Calculated properties

[MACE-MPA-0 (machine-learned potential)] InGa₄P₅ (Cm, no. 8), neutral vacancy on the P sublattice (site 4 of 5), 30-atom cell, from the pure elements: defect formation energy = 2.8 eV
[r2SCAN] xenotime-type ScAsO₄: formation enthalpy = -2.5 eV per atom
[PBEsol] ZrTiO4 (Pmn21), (100) surface, 3.9 Å film: theoretical electronic band gap = 4.2 eV; vs experimental value: bulk ZrTiO4 (alloy, Pbcn): band gap 3.65 eV (diffuse reflectance at room temperature)
[PBE+D3(BJ)] W2S3Se (Pm), sheet, 1 layer: formation enthalpy = -0.7 eV per atom
[PBEsol] β-NaFeO2-type LiGaS₂, neutral vacancy on the S sublattice (site 1 of 2), 32-atom cell, from the pure elements: defect formation energy = 2.7 eV
[r2SCAN] NbCrN₂ (P3m1, no. 156): lattice parameter a = 3.154 Å, c-axis length = 5.541 Å, volumetric mass density = 6.014 g/cm3, mean NN distance = 1.938 Å, mean separation ⟨d⟩ between niobium and its 4 closest neighbors = 2.082 Å
[PBEsol] epsilon-AuSn₂, neutral vacancy on the Sn sublattice (site 1 of 2), 24-atom cell: electronic DOS in a window of about ±0.4 eV centered on the Fermi energy = 0.386 states/eV per atom
[PBE] HfTi₂ (C2/m, no. 12): mean atomic volume = 19 A^3/atom